Task: estimate the PBE result for PtCo4Fe5 [P4/mmm].
Answer: formation energy from the elements -0.08 eV/atom

Task: estimate the MACE-MPA-0+D3(BJ) (machine-learned potential) result for ordered Sn0.5625Si0.4375 [Cm] (+1.2% biaxial strain in the (001) plane).
Answer: elastic strain energy 1.741 meV/atom and mean in-plane stress σ∥ (positive = tensile) 0.839 GPa

Task: estimate the GFN1-xTB (tight binding) result for Pb2SiSe4 [P21/c] (+1.5% biaxial strain in the (001) plane).
Answer: cell volume per atom 25.7 Å³/atom
As measured, unstrained Pb2SiSe4 (P21/c) has a volume of 27.97 Å³/atom (diffraction).

Q: What does PBEsol give for FeB (iron monoboride) [Pnma] (+2.4% uniaxial strain along [010])?
A: The electronic density of states near the Fermi level (within about 0.2 eV) is 0.829 states/eV per atom, the spin polarization near EF is -79.38 %, the highest spin magnetic moment among all atomic sites is 1.135 Bohr magnetons, the elastic strain energy is 2.785 meV/atom and the σ_uniaxial (tensile > 0) is 4.214 GPa.
In the lab, unstrained FeB (Pnma) shows an ordered moment of 1.1 μB (for Fe, 4 K, magnetisation).

Task: estimate the PBEsol result for IrAgCuAl9 [P4mm] (+1.5% biaxial strain in the (001) plane).
Answer: cell volume per atom 15.4 Å³/atom

Q: What does PET-MAD-S 1.6 (machine-learned potential) give for ZnSiPAs [R3m]?
A: The bulk modulus B0 is 72 GPa.

Q: What does PET-OMAD-S+D3(BJ) (machine-learned potential) give for a two-dimensional (2D) nanosheet of BP (boron phosphide) (remark: without LO-TO splitting)?
A: The top zone-centre optical mode is 962 cm^-1.

Q: What does PBE give for HfGeSi2O8 [P2/m]?
A: The hole conductivity effective mass (directional harmonic mean) is 1.578 m0.